First-principles data

SCAN run on TaTi (P4/nmm), biaxially strained by +3% in the (100) plane, cell otherwise fixed finished: N(E) within ~0.2 eV of E_F = 1.769 states/eV per atom, average v_F = 3.200 10⁵ m/s, strain energy = 26.14 meV atom⁻¹, mean in-plane stress (negative in compression) = 8.266 GPa
HSE06 run on NbW2Pt2Al4 (C222), at 2 GPa (remark: doubtful: the average over energy may be far from the value at the Fermi level itself, and can even change the other way) finished: N(E) within ~0.2 eV of E_F = 0.433 states/eV per atom
PBEsol run on TiFePb2O6 (Fm-3m) finished: N(E) within ~0.2 eV of E_F = 0.330 states/eV per atom, spin polarisation near the Fermi level = -98.53 %, maximum atom-resolved spin moment = 1.557 Bohr magnetons
MGGAC run on MoRh6Sn (P4/mmm), +2% biaxial strain in the (001) plane, other dimensions held finished: N(E) within ~0.2 eV of E_F = 0.627 states/eV per atom
PBEsol run on LaIr2Ga2 (I4/mmm) finished: N(E) within ~0.2 eV of E_F = 0.460 states/eV per atom, shear modulus (VRH average) = 57.33 GPa, VRH Young's modulus = 150.6 GPa, c11 = 202.7 GPa, c12 = 106.5 GPa, c13 = 100.1 GPa
HSE12s run on Ti2Mo5 (I4/mmm) finished: N(E) within ~0.2 eV of E_F = 0.726 states/eV per atom
LDA run on EuMnAlIn2 (P4/mmm) finished: N(E) within ~0.2 eV of E_F = 0.581 states/eV per atom, spin polarisation near the Fermi level = 40.76 %, maximum atom-resolved spin moment = 6.760 Bohr magnetons
rev-vdW-DF2 run on TaSnS3Se (Pm) finished: N(E) within ~0.2 eV of E_F = 0.390 states/eV per atom
revTPSS run on Sr2IrPt (R3m) finished: N(E) within ~0.2 eV of E_F = 0.839 states/eV per atom, average v_F = 2.928 10⁵ m/s
PBEsol+SOC run on Co4N (Pm-3m), +1.5% biaxial strain in the (001) plane finished: N(E) within ~0.2 eV of E_F = 1.367 states/eV per atom, maximum atom-resolved spin moment = 1.914 Bohr magnetons, largest absolute orbital contribution to an atom's magnetic moment = 0.150 Bohr magnetons; vs experimental value: Co4N (Pm-3m): ordered moment = 1.75 μB (film, for Co, 17 K, polarised neutron reflectivity at 0.5 T)
PBEsol run on tetragonal SrCuO2, under biaxial strain of -3.6% in the (100) plane finished: N(E) within ~0.2 eV of E_F = 0.181 states/eV per atom, average v_F = 6.602 10⁵ m/s, strain energy = 25.56 meV atom⁻¹, mean in-plane stress (negative in compression) = -9.492 GPa
optB88-vdW run on HgSn3TeSe3 (Amm2), using the PbSn3TeSe3 cell parameters finished: N(E) within ~0.2 eV of E_F = 0.292 states/eV per atom
LDA run on Ru3Ag2Cu2 (I4mm) finished: N(E) within ~0.2 eV of E_F = 0.991 states/eV per atom
rev-vdW-DF2 run on AgF3 (C2/m) (remark: doubtful: a missing or small moment may come from starting with too little spin, or none) finished: N(E) within ~0.2 eV of E_F = 0.648 states/eV per atom
r²SCAN run on AgAu4AlSn2 (Pmm2), using the AgAu4InSn2 cell parameters (remark: doubtful: it relaxed to a cell whose proportions differ from the given one's by over 8%) finished: N(E) within ~0.2 eV of E_F = 0.366 states/eV per atom
r²SCAN run on Fe3Al (Fm-3m), +2% biaxial strain in the (111) plane finished: N(E) within ~0.2 eV of E_F = 0.794 states/eV per atom, average v_F = 3.312 10⁵ m/s, spin polarisation near the Fermi level = -58.03 %, maximum atom-resolved spin moment = 2.693 Bohr magnetons; vs experimental value: unstrained Fe3Al (Fm-3m): ordered moment = 1.46 μB (for Fe, Fe II site, average)
LDA run on Li7In (P-1) finished: N(E) within ~0.2 eV of E_F = 0.375 states/eV per atom, shear modulus (VRH average) = 11.59 GPa, VRH Young's modulus = 29.75 GPa, ν_H = 0.284, polycrystalline P-wave velocity = 4.456 km s⁻¹, aggregate shear-wave velocity V_S = 2.449 km s⁻¹
v2-sregTM run on Nb2TiMo (P4/mmm), uniaxial [001] strain of +1% finished: N(E) within ~0.2 eV of E_F = 1.321 states/eV per atom, average v_F = 3.836 10⁵ m/s
PBEsol run on PdO2F (C222_1), under biaxial strain of +3% in the (010) plane finished: N(E) within ~0.2 eV of E_F = 0.525 states/eV per atom, strain energy = 8.176 meV atom⁻¹, mean in-plane stress (negative in compression) = 3.341 GPa
r²SCAN run on Nb2VN3 (R32), [1-100] axis strained by +2.4%, remaining dimensions unchanged finished: N(E) within ~0.2 eV of E_F = 0.101 states/eV per atom, strain energy = 9.615 meV atom⁻¹, uniaxial stress σ (positive in tension) = 12.93 GPa
r2SCAN+SOC run on Ba2Pt2Pd2P3 (I-4m2) finished: N(E) within ~0.2 eV of E_F = 0.395 states/eV per atom
PBEsol run on ZrVW (Imma), +1.2% uniaxial strain along [001] finished: N(E) within ~0.2 eV of E_F = 1.166 states/eV per atom, strain energy = 0.915 meV atom⁻¹, uniaxial stress σ (positive in tension) = 1.534 GPa
PBEsol run on FePd4Ni4 (C2/m), -1% biaxial strain in the (100) plane finished: N(E) within ~0.2 eV of E_F = 1.129 states/eV per atom, spin polarisation near the Fermi level = -70.07 %, maximum atom-resolved spin moment = 3.096 Bohr magnetons, strain energy = 2.889 meV atom⁻¹, mean in-plane stress (negative in compression) = -3.827 GPa
r²SCAN run on Pt3Mn4 (R3), at 10 GPa (remark: not the ground state) finished: N(E) within ~0.2 eV of E_F = 0.604 states/eV per atom, spin polarisation near the Fermi level = -33.99 %, maximum atom-resolved spin moment = 3.965 Bohr magnetons